Relaxed structures from a DFT study of BP (F-43m) with Be on 1.56% of the B sites (6.7×10²⁰ cm⁻³); periodic array of neutral dopants, at the undoped r2SCAN lattice

They can include metastable forms, forms that only their symmetry keeps from distorting, and reference structures, such as a clean host or a free molecule. Many lattices were held, and may come from another functional.

A doped cell (63 B, 1 Be and 64 P atoms), relaxed in r2SCAN on the undoped crystal's lattice:
128
Lattice="0 9.0723 9.0723 9.0723 0 9.0723 9.0723 9.0723 0" pbc="T T T"
Be 0 0 0
B 2.282 2.282 0.01
B 4.536 4.536 0.003
B 6.79 6.79 0.01
P 3.41 3.41 1.131
P 5.663 5.663 1.131
P 1.176 1.176 1.176
P 7.896 7.896 1.176
B 2.282 0.01 2.282
B 0.01 2.282 2.282
B 4.536 2.268 2.268
B 2.268 4.536 2.268
B 6.804 4.536 2.268
B 4.536 6.804 2.268
B 9.062 6.79 2.282
B 6.79 9.062 2.282
P 3.41 1.131 3.41
P 1.131 3.41 3.41
P 5.671 3.402 3.402
P 3.402 5.671 3.402
P 7.941 5.663 3.41
P 5.663 7.941 3.41
P 10.205 7.94 3.399
P 7.94 10.205 3.399
B 4.536 0.003 4.536
B 2.268 2.268 4.536
B 6.804 2.268 4.536
B 0.003 4.536 4.536
B 4.536 4.536 4.536
B 9.069 4.536 4.536
B 2.268 6.804 4.536
B 6.804 6.804 4.536
B 11.339 6.806 4.536
B 4.536 9.069 4.536
B 9.072 9.072 4.535
B 6.806 11.339 4.536
P 5.663 1.131 5.663
P 3.402 3.402 5.671
P 7.941 3.41 5.663
P 1.131 5.663 5.663
P 5.671 5.671 5.671
P 10.206 5.67 5.67
P 3.41 7.941 5.663
P 7.939 7.939 5.67
P 12.475 7.939 5.67
P 5.67 10.206 5.67
P 10.206 10.206 5.67
P 7.939 12.475 5.67
B 6.79 0.01 6.79
B 4.536 2.268 6.804
B 9.062 2.282 6.79
B 2.268 4.536 6.804
B 6.804 4.536 6.804
B 11.339 4.536 6.806
B 0.01 6.79 6.79
B 4.536 6.804 6.804
B 9.072 6.804 6.804
B 13.609 6.806 6.806
B 2.282 9.062 6.79
B 6.804 9.072 6.804
B 11.341 9.073 6.804
B 4.536 11.339 6.806
B 9.073 11.341 6.804
B 6.806 13.609 6.806
P 7.896 1.176 7.896
P 5.663 3.41 7.941
P 10.205 3.399 7.94
P 3.41 5.663 7.941
P 7.939 5.67 7.939
P 12.475 5.67 7.939
P 1.176 7.896 7.896
P 5.67 7.939 7.939
P 10.207 7.938 7.938
P 14.746 7.94 7.94
P 3.399 10.205 7.94
P 7.938 10.207 7.938
P 12.475 10.206 7.939
P 5.67 12.475 7.939
P 10.206 12.475 7.939
P 7.94 14.746 7.94
B 6.79 2.282 9.062
B 4.536 4.536 9.069
B 9.072 4.535 9.072
B 2.282 6.79 9.062
B 6.804 6.804 9.072
B 11.341 6.804 9.073
B 4.535 9.072 9.072
B 9.072 9.072 9.072
B 13.609 9.072 9.072
B 6.804 11.341 9.073
B 11.341 11.341 9.072
B 9.072 13.609 9.072
P 7.94 3.399 10.205
P 5.67 5.67 10.206
P 10.206 5.67 10.206
P 3.399 7.94 10.205
P 7.938 7.938 10.207
P 12.475 7.939 10.206
P 5.67 10.206 10.206
P 10.207 10.207 10.207
P 14.746 10.205 10.205
P 7.939 12.475 10.206
P 12.475 12.475 10.206
P 10.205 14.746 10.205
B 6.806 4.536 11.339
B 4.536 6.806 11.339
B 9.073 6.804 11.341
B 6.804 9.073 11.341
B 11.341 9.072 11.341
B 9.072 11.341 11.341
B 13.609 11.339 11.339
B 11.339 13.609 11.339
P 7.939 5.67 12.475
P 5.67 7.939 12.475
P 10.206 7.939 12.475
P 7.939 10.206 12.475
P 12.475 10.206 12.475
P 10.206 12.475 12.475
P 14.744 12.473 12.473
P 12.473 14.744 12.473
B 6.806 6.806 13.609
B 9.072 9.072 13.609
B 11.339 11.339 13.609
B 13.609 13.609 13.609
P 7.94 7.94 14.746
P 10.205 10.205 14.746
P 12.473 12.473 14.744
P 14.744 14.744 14.744
